formula & symmetry & case & observed & theory & remark & result \\
\hline
monoclinic InAg$_{3}$Sr$_{2}$ & #8 & under 2 GPa & - & DFT-PBEsol & - & calculated energy gap 0.00 eV \\
trigonal Ge₆SSeTe₄ & No. 156 & - & - & r2SCAN+rVV10 & without LO-TO splitting & highest optical phonon frequency at Γ 231 cm^-1 \\
monoclinic ordered In$_{0.75}$Al$_{0.25}$P$_{0.75}$As$_{0.25}$ & #8 & - & - & PET-OMat-S+D3(BJ) (machine-learned potential) & - & E$_{f}$ -0.26 eV per atom \\
Sr2LaNbO6 & C2/m & - & - & DFT-PBEsol & - & mean high-frequency relative permittivity 4.716; n$_{∞}$ (orientational average) 2.172 \\
rhombohedral ordered Sn$_{0.2}$Si$_{0.3}$Ge$_{0.5}$ & #160 & applied [0001]–[1-100] shear of +2.25% & - & r2SCANh & - & calculated E$_{g}$^dir 0.495 eV; strain energy E$_{s}$ 1.747 meV per atom; tangential stress 1.029 GPa \\
monoclinic Pt$_{2}$SnS$_{2}$Te$_{4}$ & #12 & - & - & r2SCAN+rVV10 & - & V/N 25.2 Å3/atom \\
monoclinic Sr$_{2}$P$_{2}$O$_{7}$ & #12 & - & Sr2P2O7 (Pna21): volume 14.42 Å³/atom (diffraction) & optB88-vdW & - & V/N 14.8 Å3/atom \\
InCuSe2 & R-3m & - & - & PET-MAD-S 1.6 (machine-learned potential) & - & lowest zone-centre optic mode frequency (negative when imaginary) 62.29 cm^-1 \\
CaHgI₂ & #166 & +3% biaxial strain in the (11-20) plane & - & DFT-PBEsol & - & strain energy E$_{s}$ 3.526 meV per atom; mean in-plane stress σ$_{∥}$ (positive = tensile) 0.437 GPa \\
CsNaSeF6 & P312 & -1% biaxial strain in the (0001) plane & - & DFT-r2SCAN & - & static relative permittivity 11.8 \\
AlB2-type MnB$_{2}$ & #191 & uniaxial [1-100] strain of +0.75% & unstrained MnB2 (P6/mmm): ordered moment 2.6 μB (powder, for Mn, neutron diffraction) & DFT-HSE06 & - & average DOS within approximately ±0.4 eV of the Fermi level 0.087 states/eV per atom; highest Γ-point phonon frequency of the simulation cell 924.4 cm^-1; max. atomic spin moment m$_{s}$ 3.626 μ_B; strain energy E$_{s}$ 0.675 meV per atom; tension-positive uniaxial stress 3.561 GPa \\
tetragonal VTlCs$_{2}$Se$_{4}$ & #121 & - & - & DFT-HSE06 & - & unit-cell parameter a 8.665 Å; unit-cell parameter c 7.828 Å; crystallographic density D$_{x}$ 4.729 g/cm^3; mean nearest-neighbor separation 2.706 Å; minimum first-shell coordination distance d$_{min}$ of Se 2.272 Å; longest Se bond length in the first coordination shell 2.272 Å \\
orthorhombic MoNb$_{5}$ & #65 & - & - & DFT-HSE06 & - & V/N 17.4 Å3/atom \\
monoclinic ZrSnNa$_{2}$S$_{4}$ & #10 & - & - & PET-OMAD-S (machine-learned potential) & without LO-TO splitting & highest optical phonon frequency at Γ 291 cm^-1 \\
orthorhombic Ag$_{3}$PSe$_{4}$ & #31 & - & - & DFT-r2SCAN & - & lowest zone-centre optic mode frequency (negative when imaginary) 17.62 cm^-1 \\
trigonal Al$_{2}$InN$_{3}$ & #164 & uniaxial [1-100] strain of +1% & - & DFT-r2SCAN & without LO-TO splitting & highest optical phonon frequency at Γ 725 cm^-1 \\
CuAu-ordered GaP$_{0.5}$As$_{0.5}$ & - & - & GaP0.5As0.5 (alloy, F-43m): band gap 2.05 eV & r2SCANh & - & calculated energy gap 2.01 eV \\
rhombohedral InSiP & #160 & - & - & DFT-r2SCAN & - & E$_{f}$ -0.18 eV per atom \\
monoclinic SnSe$_{2}$O$_{6}$ & #14 & +1.2% biaxial strain parallel to (100) & - & DFT-r2SCAN & - & strain energy E$_{s}$ 0.709 meV per atom; mean in-plane stress σ$_{∥}$ (positive = tensile) 0.602 GPa \\
orthorhombic Al$_{5}$N$_{3}$O$_{3}$ & #25 & - & - & SOGGA & doubtful & hole effective mass (harmonic mean over directions) 2.320 m₀ \\
cubic Zn$_{2}$Pd & #225 & lattice fixed to that of PdAl$_{2}$ & - & DFT (LDA) & - & lowest zone-centre optic mode frequency (negative when imaginary) 150.6 cm^-1 \\
trigonal CrCu$_{2}$O$_{2}$ & #164 & - & - & DFT-r2SCAN & not the ground state & crystallographic density D$_{x}$ 6.313 g/cm^3; mean nearest-neighbor separation 1.939 Å; unit-cell parameter a 2.880 Å; unit-cell parameter c 7.732 Å; mean first-shell distance ⟨R⟩ for the Cu site 1.935 Å \\
cubic BiIrTi$_{6}$ & #200 & +0.5% biaxial strain parallel to (001) & - & DFT-r2SCAN & without LO-TO splitting & highest optical phonon frequency at Γ 317 cm^-1 \\
tetragonal Sn$_{2}$PdNi$_{5}$ & #139 & - & - & DFT-r2SCAN & - & V/N 13.2 Å3/atom \\
hexagonal SnGaV$_{4}$C$_{2}$ & #187 & lattice fixed to that of V$_{4}$GaGeC$_{2}$ & - & DFT-PBEsol & without LO-TO splitting & highest optical phonon frequency at Γ 741 cm^-1 \\
orthorhombic ordered CaS$_{0.25}$Se$_{0.75}$ & #65 & (001) plane strained biaxially by -3.6%, remaining dimensions unchanged & - & DFT-r2SCAN & without LO-TO splitting & highest optical phonon frequency at Γ 289 cm^-1 \\
rhombohedral WZn$_{2}$CaO$_{6}$ & #146 & - & - & GAM & - & hole effective mass (harmonic mean over directions) 1.998 m₀ \\
monoclinic ordered Mg$_{0.5}$Cd$_{0.25}$Zn$_{0.25}$Te & #8 & uniaxial [010] strain of +1.5% & - & DFT-PBEsol & - & static relative permittivity 9.6 \\
orthorhombic Al$_{4}$N$_{3}$Sb & #25 & lattice fixed to that of Al$_{4}$N$_{3}$As & - & DFT-r2SCAN & without LO-TO splitting & highest optical phonon frequency at Γ 722 cm^-1 \\
Ca2CrN2 & C2/m & - & - & DFT-r2SCAN & - & crystallographic density D$_{x}$ 3.440 g/cm^3; mean nearest-neighbor separation 2.033 Å; unit-cell parameter a 10.86 Å; lattice parameter b 4.995 Å; unit-cell parameter c 6.546 Å; conventional-cell β 119.4 deg \\
orthorhombic SnHgCu$_{2}$S$_{2}$Se$_{2}$ & #42 & - & - & PET-OMAD-S (machine-learned potential) & - & K$_{0}$ 65 GPa \\
cubic Ru$_{4}$CrNb$_{3}$ & #229 & - & - & DFT-PBEsol & - & K$_{0}$ 250 GPa \\